First-principles data

Q: What does DFT-PBEsol give for ordered HgS0.2Se0.8 (I-4m2)?
A: The calculated band gap is 0.00 eV.

Q: What does DFT-PBEsol give for Cs2PtF2Br2 (Pmm2)?
A: The mean electron mass is 1.19 m_e.

Task: estimate the r2SCAN+D3(BJ)-ATM result for potassium pentafluoroaluminate (P4/mmm).
Answer: static permittivity 5.0

Task: estimate the optB88-vdW result for tetragonal zircon BiVO4 (I41/amd).
Answer: volume 15.0 Å³/atom
When it is measured, the volume is 14.63 Å³/atom (diffraction).

Q: What does DFT-r2SCAN give for alumina (C2/m) (constrained to the Ga2O3 lattice)?
A: The mean distance to the nearest neighbour is 1.840 Å and the mean distance from the Al site to its first shell of neighbours is 1.930 Å.

Task: estimate the DFT-PBEsol result for Na2ScInBr6 (R3).
Answer: elastic constant C13 14.14 GPa, elastic constant C33 24.51 GPa, elastic constant C44 8.10 GPa, Poisson's ratio (Hill average) 0.349, longitudinal speed of sound in a polycrystal 2.646 km/s and transverse speed of sound in a polycrystal 1.274 km/s

Task: estimate the SevenNet-0 (machine-learned potential) result for NbMo2Si6 (C222).
Answer: volume 14.0 Å³/atom

Q: What does PBEsol+D3(BJ) give for AlSb (F-43m) (+2% uniaxial strain along [110])?
A: The lowest optical phonon at the zone centre (negative if imaginary) is 324.6 cm⁻¹.

Task: estimate the DFT-PBEsol result for Fe3Al (Fm-3m).
Answer: lowest optical phonon at the zone centre (negative if imaginary) 215.4 cm⁻¹

Q: What does DFT-PBEsol give for ordered AlAs0.5Sb0.5 (P3m1)?
A: The mean electron mass is 0.10 m_e.

Task: estimate the MN12-SX result for carbon dioxide (I-4m2).
Answer: calculated smallest direct gap 11.05 eV

Q: What does vdW-DF2 give for ZrSe2I2 (C2/m)?
A: The lowest optical phonon at the zone centre (negative if imaginary) is 40.53 cm⁻¹.

Q: What does LAK give for Zr6GaSb (Pm-3) (constrained to the Ta6GaSb lattice)?
A: The density of states within about 0.2 eV of the Fermi level is 1.159 states/eV per atom.

Q: What does DFT-HSE06 give for Tl2HgSiSe4 (I-42m) (+3.6% shear strain between [110] and [001])?
A: The mean distance to the nearest neighbour is 2.608 Å, the shortest distance from Tl to its first shell of neighbours is 3.352 Å and the longest distance from Tl to its first shell of neighbours is 4.121 Å.

Q: What does DFT-HSE06 give for Fe8SbAs2P (Imm2) (remark: doubtful: the cell isn't fully relaxed)?
A: The energy of formation is -0.07 eV/atom.

Q: What does HISS give for CoPd8 (I4/mmm)?
A: The net moment is 0.60 μB/atom.

Task: estimate the DFT-HSE06 result for Bi2O2S (P-3m1) (remark: without LO-TO splitting).
Answer: top optical phonon 393 cm-1

Q: What does rVV10 give for CuGeAs2 (I-42d)?
A: The density of states within about 0.4 eV of the Fermi level is 0.434 states/eV per atom.

Q: What does DFT-HSE06 give for Cu2Al (P4/nmm)?
A: The energy of formation is -0.04 eV/atom.
Experimentally, Cu2Al (phase not stated) has a formation enthalpy of -16.5 kcal/mol, or -0.239 eV/atom (298 K).

Q: What does DFT-HSE06 give for fergusonite YNbO4 (C2/c)?
A: The volume is 12.2 Å³/atom.
When it is measured, the volume is 12.36 Å³/atom (diffraction).

Q: What does DFT-PBEsol give for Au2MnZrSe4 (Fmm2)?
A: The net moment is 0.00 μB/atom.

Task: estimate the DFT-r2SCAN result for wurtzite silicon carbide (biaxial ε∥ = +1.5%, (11-20) plane).
Answer: strain normal to the (11-20) plane -0.383 %

Task: estimate the rVV10 result for TiPtS2Se2 (P-3m1) (at p = 6 GPa).
Answer: density of states within about 0.2 eV of the Fermi level 0.249 states/eV per atom

Q: What does optB86b-vdW give for ZnTe (P6422) (remark: without LO-TO splitting)?
A: The top optical phonon is 194 cm-1.
Measurements on ZnTe (zinc blende, F-43m) find a highest zone-centre phonon of 177 cm⁻¹ (single crystal, 300 K, off-resonance Raman).

Task: estimate the rev-vdW-DF2 result for TaTi3CN (Cm).
Answer: density of states within about 0.2 eV of the Fermi level 0.743 states/eV per atom

Task: estimate the DFT-r2SCAN result for hexagonal iron germanide (remark: without LO-TO splitting).
Answer: top optical phonon 300 cm-1
As measured, FeGe (cubic B20, P213) has a highest zone-centre phonon of 290 cm⁻¹ (single crystal, far-infrared reflectivity).

Q: What does DFT-PBEsol give for antifluorite dimagnesium carbide (biaxial ε∥ = +1.5%, (110) plane) (remark: doubtful)?
A: The mean electronic relative permittivity is 9.048 and the long-wavelength refractive index (mean over directions) is 3.008.

Task: estimate the DFT-HSE06 result for Rh2CdSn3 (Fmmm).
Answer: lowest optical phonon at the zone centre (negative if imaginary) -77.31 cm⁻¹

Q: What does M08-HX give for In4GaAl3P8 (P-4m2)?
A: The calculated smallest direct gap is 4.341 eV.

Task: estimate the r2SCAN+SOC result for Li3CeBi2 (P-3m1) (biaxial ε∥ = +0.75%, (10-10) plane).
Answer: largest spin moment on one atom 1.018 μB and largest orbital moment on one atom, in size 0.228 μB

Task: estimate the DFT (LDA) result for InGa4As2Sb3 (Imm2).
Answer: energy of formation -0.18 eV/atom

Q: What does r2SCAN-L give for HfRh2Pd (P4/mmm)?
A: The volume is 15.5 Å³/atom.